{"formula": "CrLiTe2", "sg": "P-3m1", "case": "parallel spins", "xc": "r2SCAN+SOC", "largest spin moment on one atom [μB]": 3.280, "largest orbital moment on one atom, in size [μB]": 0.031, "experiment": "CrLiTe2 (P-3m1): ordered moment 3.09 μB (for Cr, 1.8 K, neutron powder diffraction)"}
{"formula": "AsCu3S3Se", "sg": "Aem2", "xc": "hybrid DFT (HSE06)", "remark": "doubtful: it includes the strain energy of another functional's geometry", "energy of formation [eV per atom]": -0.27}
{"formula": "BaAlCuTe2Se", "sg": "Cmc21", "xc": "DFT (r2SCAN)", "mean electron mass [electron masses]": 0.30}
{"formula": "BaIrK2O4", "sg": "I-4m2", "xc": "DFT-LDA", "largest spin moment on one atom [μB]": 1.502}
{"formula": "B6NP5", "sg": "Pmm2", "case": "+3% biaxial strain in the (001) plane", "xc": "DFT (PBEsol)", "volume [Å³ per atom]": 11.0}
{"formula": "CuRh8", "sg": "I4/mmm", "case": "at 8 gigapascals", "xc": "PET-MAD-S 1.6 (machine-learned potential)", "volume [Å³ per atom]": 13.1}
{"formula": "AsCuLiRb", "sg": "P21/m", "xc": "DFT (r2SCAN)", "hole mass (harmonic mean over directions) [m_e]": 0.300}
{"formula": "Al2GaN4Y", "sg": "C2/m", "xc": "TASK", "mean electron mass [electron masses]": 0.47}
{"formula": "Cd3S2Te", "sg": "Cc", "xc": "MACE-MPA-0+D3(BJ) (machine-learned potential)", "energy of formation [eV per atom]": -0.55}
{"formula": "ZrAuSn", "sg": "P-6m2", "xc": "SCAN+rVV10", "remark": "doubtful: it includes the strain energy of another functional's geometry", "energy of formation [eV per atom]": -0.63}
{"formula": "Cu5Zn2Ga", "sg": "I4/mmm", "case": "+3.6% uniaxial strain along [110], other dimensions held", "xc": "vdW-DF", "density of states within about 0.2 eV of the Fermi level [states/eV per atom]": 0.280}
{"formula": "Pb7Se3Te4", "sg": "R-3m", "case": "+1.6% [0001] uniaxial strain, lateral dimensions fixed", "xc": "hybrid DFT (HSE06)", "theoretical band gap [eV]": 0.97}
{"formula": "Au3Mo4O12", "sg": "Im-3", "xc": "BEEF-vdW", "remark": "doubtful: it includes the strain energy of another functional's geometry", "energy of formation [eV per atom]": -1.25}
{"formula": "Co3Fe2Pd2", "sg": "R3m", "xc": "DFT (r2SCAN)", "energy of formation [eV per atom]": 0.01}
{"formula": "B2 CuTi", "sg": "Pm-3m", "xc": "DFT (r2SCAN)", "density of states within about 0.2 eV of the Fermi level [states/eV per atom]": 0.555, "mean Fermi velocity [10⁵ m/s]": 3.996, "spin polarisation near the Fermi level [%]": -11.54, "shear modulus (Hill average) [GPa]": 47.77, "Young's modulus (Hill average) [GPa]": 128.5, "elastic constant C11 [GPa]": 171.5, "experiment": "CuTi (amorphous): Young's modulus 98.6 GPa (metallic glass)"}
{"formula": "CSi7", "sg": "Pm", "case": "under biaxial strain of +2% in the (100) plane", "xc": "MS-B86bl", "theoretical band gap [eV]": 0.00}
{"formula": "CoNi2", "sg": "Cmcm", "xc": "DFT (r2SCAN)", "longitudinal speed of sound in a polycrystal [km/s]": 6.116, "transverse speed of sound in a polycrystal [km/s]": 3.207, "elastic Debye temperature [K]": 486.1}
{"formula": "K2LaNb5O15", "sg": "P4/mbm", "case": "-2.4% biaxial strain in the (001) plane", "xc": "BEEF-vdW", "energy relative to the unstrained cell [meV/atom]": 17.69, "mean in-plane stress, positive in tension [GPa]": -8.489}
{"formula": "ordered LiAl0.5Ga0.5S0.5Se1.5", "sg": "P1", "xc": "DFT (r2SCAN)", "mean electron mass [electron masses]": 0.34}
{"formula": "Fe2MgO3", "sg": "C2/m", "xc": "DFT (PBEsol)", "energy of formation [eV per atom]": -1.55}
{"formula": "Au4Ni", "sg": "I4/mmm", "xc": "hybrid DFT (HSE06)", "remark": "doubtful: it includes the strain energy of another functional's geometry", "energy of formation [eV per atom]": 0.07}
{"formula": "gittinsite (CaO7Si2Zr)", "xc": "vdW-DF", "remark": "doubtful", "hole mass (harmonic mean over directions) [m_e]": 2.901}
{"formula": "Fe10Ga5Sn", "sg": "Immm", "xc": "DFT (r2SCAN)", "remark": "doubtful: it relaxed to a cell whose proportions differ from the given one's by over 8%", "density of states within about 0.4 eV of the Fermi level [states/eV per atom]": 0.511, "spin polarisation near the Fermi level [%]": -38.60, "largest spin moment on one atom [μB]": 2.776}
{"formula": "Ba2O6RuZn", "sg": "Fm-3m", "xc": "BEEF-vdW", "remark": "not the ground state", "energy of formation [eV per atom]": -1.92}